r²SCAN+rVV10 gives copper(I) azide (CuN$_3$) (I4$_1$/amd, No. 141) a formation energy of 0.56 eV per atom. As measured, it has a formation enthalpy of 281 kJ/mol.
r²SCAN+rVV10 predicts that La$_4$PtSe$_3$ (R-3m, No. 166) has a formation energy of -1.98 eV per atom.
r2SCAN meta-GGA gives NiY$_2$Zn (Fm-3m, No. 225) a formation energy of -0.33 eV per atom.
r²SCAN+rVV10 gives CuPdZr (P4/nmm, No. 129) a formation energy of -0.48 eV per atom.